First-principles data

With PBEsol, we obtain for NaLi2BrI2 (I4/mmm, no. 139) a static dielectric constant of 15.7.
Calculations on NdTaSbO (P4/nmm, no. 129) with SevenNet-l3i5 (machine-learned potential) yield a formation energy of -1.40 eV/atom.
With PET-OMat-S (machine-learned potential), we obtain for Pt2Cd3 (P-3m1) an elastic constant C44 of 23.21 GPa, a Poisson's ratio (Hill average) of 0.380, a longitudinal speed of sound in a polycrystal of 3.400 km/s, a transverse speed of sound in a polycrystal of 1.497 km/s and an elastic Debye temperature of 183.8 K.
With HSE06, we obtain for lanthanum tantalum oxide (LaTaO4) (C2/c, no. 15) a density of 7.724 g/cm³, a mean distance to the nearest neighbour of 1.979 Å, a lattice constant a of 7.225 Å, a lattice constant b of 11.47 Å, a lattice constant c of 5.142 Å and a β of the conventional cell of 129.2 °.
Calculations on rock-salt AgCl (Fm-3m) (+1.6% uniaxial strain along [111], other dimensions held) with r²SCAN yield a theoretical smallest direct gap of 3.508 eV. When unstrained AgCl (Fm-3m) is measured, the smallest direct gap is 5.15 eV (single crystal, direct transition at zone centre).
Calculations on the Cd-Ag-Zn compound Cd2AgZn (Pm, no. 6) with PET-OMAD-S (machine-learned potential) yield a lowest optical phonon at the zone centre (negative if imaginary) of 46.97 cm⁻¹.
With MACE-MPA-0 (machine-learned potential), we obtain for ordered Sr0.5Ca0.5PdGa (P-3m1, no. 164) a lowest optical phonon at the zone centre (negative if imaginary) of 62.12 cm⁻¹.
With WC, we obtain for cubic perovskite MgTiO3 a theoretical band gap of 1.73 eV. In experiments on MgTiO3 (geikielite, R-3), the band gap is 3.7 eV.
Calculations on potassium magnesium phosphide (KMgP) (P4/nmm, no. 129) with LDA (remark: doubtful: it includes the strain energy of another functional's geometry) yield a formation energy of -0.70 eV/atom.
Calculations on BaAuAgSnGe (C2, no. 5) with PET-OMAD-S (machine-learned potential) yield a volume of 23.9 Å³/atom.
With r²SCAN, we obtain for ordered Nb0.5Ta1.5Si (Fmm2, no. 42) a formation energy of -0.61 eV/atom.
Calculations on barium silver germanide (BaAg2Ge2) (I4/mmm, no. 139) with rev-vdW-DF2 yield a density of states within about 0.2 eV of the Fermi level of 0.374 states/eV per atom.
Calculations on KAgPtF6 (P312) (on the lattice of RbAgPtF6) with PBEsol yield a lowest optical phonon at the zone centre (negative if imaginary) of 37.77 cm⁻¹, a mean electronic relative permittivity of 2.359, a long-wavelength refractive index (mean over directions) of 1.536 and a birefringence (extraordinary less ordinary index) of -0.174.
Calculations on Ga5Al2P3Sb4 (R3m, no. 160) (under 4.5 GPa) with PBEsol yield a volume of 23.4 Å³/atom.
With PBEsol, we obtain for La4O4TeS (Cmmm) (+0.8% biaxial strain in the (100) plane) (remark: without LO-TO splitting) a highest zone-center phonon of 528 cm-1.
With r²SCAN, we obtain for β-WB (ε_[010] = +2.4%, uniaxial) a theoretical band gap of 0.00 eV. As measured, unstrained WB (Cmcm) has a band gap of 0 eV (a metal, no gap).